Computed values

LaI (space group P63/mmc) | PBEsol | density of states within about 0.2 eV of the Fermi energy: 0.561 states/eV per atom | average Fermi velocity: 3.876 10⁵ m/s | shear modulus (VRH average): 35.70 GPa | Young's modulus E in the Hill approximation: 87.10 GPa | c$_{11}$: 82.63 GPa | c$_{12}$: 28.25 GPa
ZrSiC$_2$ (space group P6$_3$mc, no. 186) | MS2 (remark: doubtful: it includes the strain energy of another functional's geometry) | formation energy from the elements: 0.1 eV atom⁻¹
hexagonal La$_2$O$_2$S (space group P$\bar{3}$m1, no. 164) | PET-OMAD-S (machine-learned potential) | c$_{44}$: 35.13 GPa | Poisson's ratio ν$_H$ in the Hill approximation: 0.307 | longitudinal sound speed in the polycrystalline material: 5.080 km/s | transverse wave speed c$_T$ in a polycrystalline solid: 2.683 km/s | elastic-constant Debye temperature T$_D$: 331.1 K
MoPt (space group Pmma), +0.75% biaxial strain in the (010) plane | r2SCAN | cell volume per atom: 15 Å³/atom
K$_4$ZnAsP (space group R3m, no. 160) | HSEsol (remark: doubtful: it includes the strain energy of another functional's geometry) | ΔE$_{mix}$ vs. R$\bar{3}$m K$_4$ZnP$_2$ and R$\bar{3}$m K$_4$ZnAs$_2$: 0.856 meV per atom
fluorite-type AuIn$_2$, biaxially strained by -3% in the (001) plane, cell otherwise fixed | LDA+SOC | density of states within about 0.2 eV of the Fermi energy: 0.325 states/eV per atom | average Fermi velocity: 11.28 10⁵ m/s
CsCl-type RuAl, -0.75% equibiaxial strain in (111) | r2SCAN | calculated energy band gap: 0.0 eV; vs observed: unstrained RuAl (Pm-3m): band gap = 0 eV (metallic, no gap)
Cs$_2$TiCl$_6$ (space group Fm$\bar{3}$m, no. 225) | r2SCAN | calculated energy band gap: 2.6 eV; vs observed: Cs2TiCl6 (Fm-3m): optical gap = 2.54 eV (film, optical absorption onset)